When Be2 Ir1 Nd1 Pt2 (Pmma, No. 51) is calculated with r²SCAN+rVV10, the density is 13.76 g/cm³, the energy relative to competing phases is -27 meV per atom and the total DOS at the Fermi energy is 0.34 per eV per atom.

We ran PBEsol, quasi-harmonic to first order on Ba2 O3 Tl2 (I2_13, No. 199) and found that its orientationally averaged linear TEC α at T = 300 K (GGA-PBEsol) is 22.8 ppm/°C, its average Grüneisen parameter at 300 K (PBEsol) is 1.88 and its (∂P/∂T)_V at 300 K from PBEsol is 3.56 MPa/K.

We ran r²SCAN+rVV10 on InAlS2 (C2/c) and found that its ΔH_f is -0.9 eV/atom.

When LiB2CN (Pmma) is calculated with r²SCAN+rVV10, the ΔH_f is -0.8 eV/atom.

When SrGa2Te4 (I422) is calculated with DFT-HSE06, the calculated VBM–CBM gap is 1.0 eV. When SrGa2Te4 (I4/mcm) is measured, the band gap is 0.93 eV (powder, 295 K, diffuse reflectance).

When F1 I1 Sr1 (P4/nmm, No. 129) is calculated with DFT-r2SCAN, the electronic contribution to the dielectric constant is 3.23, the min. optical phonon freq. is 56 1/cm and the phonon ω_max is 355 1/cm.

We ran linear response in PBEsol on Cd1 Lu1 Pd2 Sb2 (P-4m2, No. 115) and found that its electron-phonon coupling constant is 0.24.

When Cd1 Li2 Si1 Te4 (I-4, No. 82) is calculated with DFT-r2SCAN, the ΔH_f is -0.6 eV/atom.

We ran HSE06, on the structure from r²SCAN, of the electrons alone, at long wavelengths on B3 Bi1 O6 (P2/c, No. 13) and found that its refractive index n (HSE06) is 1.805 and its optical birefringence from the HSE06 hybrid functional is 0.257. As measured, B3 Bi1 O6 (C2) has a refractive index of 1.9518 (at 589 nm, greatest principal value).

We ran DFT-r2SCAN on Heusler LiAg2In and found that its total magnetic moment per atom is 0.0 Bohr magnetons per atom.

When Tl2HgBr4 (Pbam) is calculated with r²SCAN+rVV10, the ΔH_f is -0.8 eV/atom.

When F1 Hf1 Lu1 O3 (P-1, No. 2) is calculated with DFT-r2SCAN, the ΔH_f is -3.9 eV/atom.

We ran r²SCAN+rVV10, for the best-conducting or the mean polarisation on Ba1 Ge1 H1 Mg1 (P4/nmm, No. 129) and found that its energy ħω_pl of the lowest plasma resonance (highest-conductivity or mean polarisation) is 11.28 eV.

We ran r²SCAN+rVV10 on KCaAs (P4/nmm) and found that its calculated Kane energy at the minimum direct band gap is 0.00 eV and its calculated energy of the absorption threshold above the fundamental gap is 0.23 eV.

We ran DFT-r2SCAN on Al3 La2 Os1 (R-3m, No. 166) and found that its density is 7.33 g/cm³, its energy relative to competing phases is 104 meV per atom, its E_coh per atom is 4.89 eV/atom and its total DOS at the Fermi energy is 0.69 per eV per atom.

We ran r²SCAN+rVV10 on ordered TlI0.5Br0.5 (Cmcm, No. 63) and found that its CBM effective mass is 0.42 m₀.

We ran DFT-r2SCAN on As2 Be1 K4 (R-3m, No. 166) and found that its calculated Kane energy at the minimum direct band gap is 0.00 eV.

We ran DFT-PBE on Ba1 O2 Zn1 (P3_121, No. 152) and found that its CBM effective mass is 0.38 m₀.

When Ca1 Cs1 La1 Te3 (Cmcm, No. 63) (element: Cs) is calculated with PBEsol, harmonic, the lowest Γ-point optical phonon frequency (PBEsol, negative if imaginary) is 18 1/cm, the highest Γ-point phonon frequency without LO-TO splitting (PBEsol) is 234 1/cm, the PBEsol-calculated frequency of the lowest-lying cell-doubling phonon (negative for an unstable mode) is 11 1/cm, the PBEsol minimum phonon frequency ω_min (negative if imaginary, otherwise set to 0) is 0 1/cm, the maximum phonon frequency (PBEsol) is 235 1/cm and the mean vibrational frequency calculated with the PBEsol functional is 92 1/cm.

When Cs5 P3 Si1 (Pnma, No. 62) is calculated with r²SCAN+rVV10, the calculated VBM–CBM gap is 1.1 eV.

When C2 Cl2 O4 Pb2 (C2/m, No. 12) is calculated with DFT-r2SCAN, the total magnetic moment per atom is 0.0 Bohr magnetons per atom.

We ran DFT-r2SCAN on H1 La1 O2 (P2_13, No. 198) and found that its atomic volume is 13 Å3/atom.

When Cu1 Rb1 Te3 Ti1 (Pnna, No. 52) (gap: HSE06, wavelength: 589, thickness: 50) is calculated with r²SCAN with independent particles and HSE06's gap, at long wavelengths, the zero-frequency IPA refractive index n(0) is 2.66 and the long-wavelength birefringence in the independent-particle approximation is 0.338.

When K1 O3 Te1 (Fm-3m, No. 225) is calculated with DFT-r2SCAN, the electronic contribution to the dielectric constant is 7.76, the lowest optical phonon frequency at Γ is 92 1/cm, the highest optical phonon frequency for q → 0 including the nonanalytic term is 609 1/cm and the average polar-mode frequency ⟨ω⟩ is 108 1/cm.